{"formula": "trigonal CaGaAl2As", "sg": "P3m1, #156", "case": "-3% uniaxial deformation along [0001], cell otherwise fixed", "xc": "PW91", "computed bandgap energy [eV]": 0.00}
{"formula": "tetragonal Ba3Y2O6", "sg": "I4/mmm, #139", "xc": "MACE-MPA-0 (machine-learned potential)", "K_0 [GPa]": 82}
{"formula": "hexagonal YNi4B", "sg": "P6/mmm, #191", "case": "uniaxial strain ε = -1.5% along [11-20]", "xc": "PBE", "average DOS within approximately ±0.4 eV of the Fermi level [states/eV per atom]": 0.559}
{"formula": "trigonal ZnCdHgSe3", "sg": "P3m1, #156", "xc": "r²SCAN", "average electron effective mass [m0]": 0.05}
{"formula": "tetragonal HfNbGe2O8", "sg": "P-4m2, #115", "xc": "PBE", "heat of formation [eV/atom]": -2.15}
{"formula": "trigonal Ga2AlN3", "sg": "P3m1, #156", "case": "(0001) in-plane biaxial strain of +4.5%", "measured": "Ga2AlN3 (alloy, P63mc): band gap = 4.09 eV (film, photoluminescence peak)", "xc": "HSE06@PBE", "computed minimum direct band gap [eV]": 2.874}
{"formula": "SnSeTe", "sg": "P63mc", "xc": "rev-vdW-DF2", "heat of formation [eV/atom]": -0.09}
{"formula": "Cu3Bi", "sg": "Fm-3m", "xc": "PET-MAD-S 1.6 (machine-learned potential)", "remark": "without LO-TO splitting", "ω_max(Γ) [cm-1]": 125}
{"formula": "monoclinic Hf2Zr4C3N3", "sg": "C2/m, #12", "case": "(100) in-plane biaxial strain of -1.2%", "xc": "PET-OMAD-S (machine-learned potential)", "strain energy per atom [meV/atom]": 5.456, "mean in-plane stress (negative in compression) [GPa]": -6.106}
{"formula": "cubic KRbInCuCl6", "sg": "F-43m, #216", "xc": "r²SCAN", "cell length a [Å]": 10.06, "density [g/cm3]": 3.361, "average nearest-neighbor distance [Å]": 2.709}
{"formula": "monoclinic Cs2K2Co2O5", "sg": "P2_1/c, #14", "xc": "r²SCAN", "max. atomic spin moment m_s [μ_B]": 2.770}
{"formula": "antiperovskite La3AlN", "sg": "Pm-3m", "xc": "PBEsol", "volume [Å^3/atom]": 25.4}
{"formula": "rhombohedral MgSc2NbO6", "sg": "R32, #155", "xc": "SevenNet-l3i5 (machine-learned potential)", "remark": "without LO-TO splitting", "ω_max(Γ) [cm-1]": 664}
{"formula": "LaLuAl2O6", "sg": "P4/mmm", "xc": "MACE-MPA-0+D3(BJ) (machine-learned potential)", "K_0 [GPa]": 201}
{"formula": "rhombohedral Zn2Sc3AlO8", "sg": "R-3m, #166", "xc": "SevenNet-0 (machine-learned potential)", "volume [Å^3/atom]": 11.6}
{"formula": "diamond-cubic Ge", "measured": "volume = 22.64 Å³/atom (298 K, diffraction)", "xc": "PBE+D2", "volume [Å^3/atom]": 22.4}
{"formula": "monoclinic GeSiN2O", "sg": "Cm, #8", "case": "uniaxial strain ε = +1% along [100]", "xc": "PET-MAD-S 1.6 (machine-learned potential)", "strain energy per atom [meV/atom]": 0.701, "longitudinal stress in uniaxial tension (+) or compression (−) [GPa]": 1.792}
{"formula": "tetragonal La2BiAlO6", "sg": "P4/mmm, #123", "xc": "PBE", "remark": "doubtful", "density of states at the Fermi level [states/eV per atom]": 0.299}
{"formula": "orthorhombic LaHfNO2", "sg": "Pmma, #51", "measured": "LaHfNO2 (Pnma): band gap = 3.35 eV", "xc": "PBEsol", "computed bandgap energy [eV]": 1.27}
{"formula": "antiperovskite Sr3SnO", "sg": "Pm-3m", "case": "-3% uniaxial strain along [110]", "xc": "PBE", "remark": "without LO-TO splitting", "ω_max(Γ) [cm-1]": 259}
{"formula": "ilmenite-type MnSnO3", "xc": "PBE", "max. atomic spin moment m_s [μ_B]": 4.520}
{"formula": "K3Ta2NbO9", "sg": "P-3m1", "xc": "PBE", "heat of formation [eV/atom]": -2.63}
{"formula": "AgInSn", "sg": "I4mm", "xc": "MACE-MPA-0 (machine-learned potential)", "remark": "without LO-TO splitting", "ω_max(Γ) [cm-1]": 94}
{"formula": "trigonal Hf3Nb3C4", "sg": "P3m1, #156", "case": "under 5 GPa pressure", "xc": "MACE-MPA-0 (machine-learned potential)", "volume [Å^3/atom]": 14.0}
{"formula": "rhombohedral Mg2SnSiO6", "sg": "R3, #146", "xc": "PBE", "remark": "doubtful: it includes the strain energy of another functional's geometry", "heat of formation [eV/atom]": -2.30}
{"formula": "GeBi2Te4", "case": "ultrathin sheet, isotropic in-plane strain of +3%", "xc": "HSE06@PBE", "computed minimum direct band gap [eV]": 1.466}
{"formula": "Ruddlesden–Popper Li2SrNb2O7", "sg": "I4/mmm, #139", "case": "(001) in-plane biaxial strain of -2%", "xc": "PBE", "harmonic mean of the directional hole effective masses [m0]": 1.762, "strain energy per atom [meV/atom]": 9.831, "mean in-plane stress (negative in compression) [GPa]": -6.577}
{"formula": "wurtzite LiF", "measured": "LiF (Fm-3m): band gap = 13.6 eV (direct)", "xc": "GW (G0W0@PBE)", "computed bandgap energy [eV]": 12.01}
{"formula": "TmZn", "sg": "Pm-3m", "measured": "a = 3.515 Å (CsCl type, X-ray powder diffraction)", "xc": "LDA", "cell length a [Å]": 3.442, "density [g/cm3]": 9.543, "average nearest-neighbor distance [Å]": 2.981}
{"formula": "HfTi6C7", "sg": "R-3m", "xc": "PBE", "volume [Å^3/atom]": 10.5}
{"formula": "monoclinic Ag2In3", "sg": "C2/m, #12", "case": "under 0.5 GPa pressure", "xc": "r²SCAN", "remark": "doubtful: the k-mesh, or the interpolation on it, may be too coarse", "average DOS within approximately ±0.2 eV of the Fermi level [states/eV per atom]": 0.336}
{"formula": "rhombohedral InGa2AlS6", "sg": "R3, #146", "xc": "SevenNet-0 (machine-learned potential)", "remark": "without LO-TO splitting", "ω_max(Γ) [cm-1]": 335}